When Cs₆Sn₂Bi₅Sb [P1, no. 1] is calculated with DFT-PBEsol (remark: doubtful: it relaxed to a cell whose proportions differ from the given one's by over 8%), the density of states within about 0.4 eV of the Fermi level is 0.174 states/eV per atom and the energy of mixing from Cs3SnSb3 and Cs3SnBi3 in the Cm structure is 3.352 meV/atom.
When the (11-20) La₂Pt₃NiIn₂ surface [P3m1, no. 156] (11.4 Å film) is calculated with DFT-PBEsol, the surface energy is 1.15 J/m².
When Au5Al [P-62m] is calculated with DFT-PBEsol, the density of states within about 0.4 eV of the Fermi level is 0.301 states/eV per atom.
When the (101) FeIn₂Se₄ surface [I-42m, no. 121] (5.1 Å film) is calculated with hybrid DFT (HSE06) (remark: doubtful: this k-mesh is coarse for a metal), the electron affinity is 4.38 eV.
We ran hybrid DFT (HSE06) on Hg_Ga (site 1 of 4) in InGa₄AlP₆ [C2, no. 5] (1 in 12) and found that its calculated widest gap near the Fermi level is 1.798 eV and its calculated gap between filled and empty levels is 0.000 eV.
When neutral V_Zr (site 1 of 2) in HfZr₂TaSe₈ [P2/m, no. 10] (24-atom cell, from the pure elements) is calculated with optB88-vdW, the formation energy is 6.74 eV.
We ran hybrid DFT (HSE06) on Sc_Ti in a sheet of HfZrTi₂S₈ (1 in 6) (remark: doubtful) and found that its work function is 7.08 eV.
We ran MN15-L on Al₂SiO₅ [Cmcm, no. 63] and found that its calculated band gap is 6.66 eV. In experiments on Al2SiO5 (Pnma), the band gap is 9.1 eV (single crystal, XPS valence edge plus core-level electron energy loss onset).
When MnP-type PdGe is calculated with HISS, the calculated band gap is 0.00 eV.
We ran r2SCAN+rVV10 on a neutral N vacancy (next to 2 In and 4 Sc) in ScInN2 [Pmmm] (24-atom cell) and found that its calculated widest gap near the Fermi level is 1.050 eV and its calculated gap between filled and empty levels is 0.000 eV.
When neutral V_Mo (next to 4 S and 2 Se) in WMo₃S₃Se₅ [Cm, no. 8] (24-atom cell, from the pure elements) is calculated with vdW-DF-cx (remark: doubtful: it includes the strain energy of another functional's geometry), the formation energy is 5.68 eV.
When Se_P in CeRu₂P₂ [I4/mmm, no. 139] (1 in 10) is calculated with hybrid DFT (HSE06), the substitution energy is 1.70 eV.
We ran r2SCAN+rVV10 on the (101) FeCu₂Al₄ surface [I4/mmm, no. 139] (11.5 Å film) and found that its density of states within about 0.2 eV of the Fermi level is 0.431 states/eV per atom.
We ran DFT (r2SCAN) on Mg2Hg2SeS3 [Pm] and found that its density is 5.162 g/cm³, its mean distance to the nearest neighbour is 2.488 Å, its lattice constant a is 5.861 Å, its lattice constant b is 4.160 Å, its lattice constant c is 8.246 Å and its β of the conventional cell is 90.11 °.
We ran hybrid DFT (HSE06) on Sc₂AlNbO₇ [Cm, no. 8] and found that its lattice constant a is 6.354 Å, its lattice constant b is 8.886 Å and its lattice constant c is 5.156 Å.
When the (100) Hf₂In₅ surface [P4/mbm, no. 127] (10.2 Å film) is calculated with DFT-PBEsol, the density of states within about 0.2 eV of the Fermi level is 0.733 states/eV per atom.
When the (101) TaW₄Mo₅ surface [P4/mmm, no. 123] (9.3 Å film) is calculated with DFT (r2SCAN) (remark: doubtful), the density of states within about 0.2 eV of the Fermi level is 0.730 states/eV per atom.
When the (110) CsBH₄ surface [F-43m, no. 216] (12.8 Å film) is calculated with DFT (r2SCAN), the ionization energy is 6.46 eV.
When Pt substituting for Fe in rhombohedral BiFeO3 [R3c] (1 in 8) is calculated with DFT-PBEsol, the substitution energy is 2.85 eV.
When O_B (site 1 of 3) in BaYB₁₂ [P4/mmm, no. 123] (1 in 24) is calculated with MN15-L, the density of states within about 0.4 eV of the Fermi level is 0.069 states/eV per atom.
We ran WC on Li₄Pb₂SnGeS₄Se₄ [P2, no. 3] (remark: doubtful: it includes the strain energy of another functional's geometry) and found that its energy of mixing from Li2PbSnS2Se2 and Li2PbGeS2Se2 in the P2 structure is 2.712 meV/atom.
When the (10-10) ScHf₂N₃ surface [P-3m1, no. 164] (11.0 Å film) is calculated with DFT (r2SCAN), the surface energy is 3.08 J/m².
We ran DFT (r2SCAN) on MnFe₂Ni₃ [P4/mmm, no. 123] and found that its density of states within about 0.4 eV of the Fermi level is 0.605 states/eV per atom, its spin polarisation near the Fermi level is -32.48 % and its largest spin moment on one atom is 3.427 μB.
When Bi_S in MgCdSSe [Pmc2₁, no. 26] (1 in 8) is calculated with SCAN+rVV10, the net spin moment of the cell is 0.998 μB and the largest spin moment on one atom is 0.306 μB.